When orthorhombic Sr2Ru2O7 (Cmc2_1) is calculated with r²SCAN, the ΔE_f is -1.94 eV per atom.

We ran RPBE on tetragonal NdNi2Ge2(103) surface (I4/mmm) and found that its RPBE ΔE_ads(*H) is 0.06 eV, its RPBE ΔE_ads(*N) is 0.27 eV and its hydrogen adsorption energy minus nitrogen adsorption energy calculated with the RPBE functional is -0.21 eV.

When Cs2TeI6 (Fm-3m) is calculated with HSE06 with spin-orbit coupling, the difference between the direct and fundamental band gaps (HSE06+SOC) is 0.19 eV and the E_g(HSE06) − E_g(HSE06+SOC) is 0.18 eV.

When Be2Co4Al2O11 (C2/c) is calculated with GGA-PBEsol, the density ρ is 4.97 g/cm³ and the ΔE vs. competing phases is 121 meV/atom.

We ran the study of a defect in HSE06 (with r2SCAN+rVV10's lattice and size correction) on La on Pb's site in wulfenite (PbMoO4) (I41/a) and found that its E_C − E_D (HSE06) is 0.40 eV and its deepest defect level from the nearest band edge (HSE06) is 0.40 eV.

When CsHf11Bi3 (P-3m1) is calculated with r²SCAN, the bulk modulus B is 42 GPa.

We ran r²SCAN on triclinic Bi12IrTa2ReO28(011) surface (P1) (remark: may be polar) and found that its γ_surf is 0.66 J m-2.

We ran r²SCAN on hexagonal Mn7Al6B28 (P6/m) and found that its bulk modulus B is 177 GPa.

When hexagonal Y3NiAlO7 (P6_3) is calculated with r2SCAN+U, the volume is 12.0 Å3/atom.

We ran r²SCAN on the (21-31) surface of ThNi5 (P6/mmm) and found that its γ_surf is 2.16 J m-2.

We ran r²SCAN on monoclinic PtGe2 (P2_1/c) and found that its volume is 18.1 Å3/atom. In the lab, PtGe2 (Pnnm) shows a volume of 17.39 Å³/atom (diffraction).

We ran r²SCAN on monoclinic Fe2Al3(301) surface (C2/m) and found that its γ_surf is 1.60 J m-2.